First-principles data

PBE run on rutile nickel(II) fluoride in P42/mnm finished: effective mass of electrons = 2.14 m_0
PET-OMat-S (machine-learned potential) run on WNb intermetallic in Pm-3m, under an applied pressure of 4 GPa finished: longitudinal wave velocity of the polycrystalline aggregate = 4.883 km/s, vt (polycrystal) = 2.112 km/s, Debye temperature from elastic wave velocities = 277.1 K
Stillinger-Weber (force field) run on ordered Cd0.375Hg0.375Zn0.25Se in Cmm2, +1.6% equibiaxial strain in (001) finished: lowest zone-centre optic mode frequency (negative when imaginary) = 52.31 cm⁻¹
PBE run on TeCr3O8 in Pm finished: mean atomic volume = 12 Å^3/atom
PBE run on ordered PbHf0.5Ti0.5O3 in P4/mmm, under an applied pressure of 8 GPa finished: calculated lowest direct bandgap = 1.668 eV
PBE+D3 run on zinc-blende gallium antimonide in F-43m (remark: without LO-TO splitting) finished: highest-frequency Γ mode without LO–TO splitting = 214 cm⁻¹; vs lab value: highest zone-centre phonon 225.6 cm⁻¹ (zinc blende, Raman scattering)
PBE run on SnSiGeO6 in P2 finished: effective mass of electrons = 0.49 m_0
PBEsol run on AgCu2Sn in F-43m finished: formation energy per atom = 0.1 eV atom⁻¹
revPBE+D3(BJ) run on Li3Zn intermetallic in Fm-3m finished: density of states N(E) averaged over approximately EF ± 0.2 eV = 0.420 states/eV per atom, ⟨vF⟩ = 7.740 10⁵ m/s, G_VRH = 11.31 GPa, aggregate Young's modulus Y (VRH) = 30.20 GPa, elastic constant C11 = 33.94 GPa, elastic constant C12 = 28.75 GPa
PBE run on lead mercury selenide PbHgSe2 in R-3m, under an applied pressure of 3 GPa finished: mean atomic volume = 26 Å^3/atom
rev-vdW-DF2 run on CdGe2I6 in P-3m1, +3% equibiaxial strain in (0001) finished: effective mass of electrons = 0.29 m_0
PET-OMat-S (machine-learned potential) run on Eu2CrMnBi4 in Imm2 finished: G_VRH = 22.69 GPa, aggregate Young's modulus Y (VRH) = 55.32 GPa, Voigt-Reuss-Hill Poisson ratio ν_VRH = 0.219, longitudinal wave velocity of the polycrystalline aggregate = 2.657 km/s, vt (polycrystal) = 1.594 km/s, Debye temperature from elastic wave velocities = 170.9 K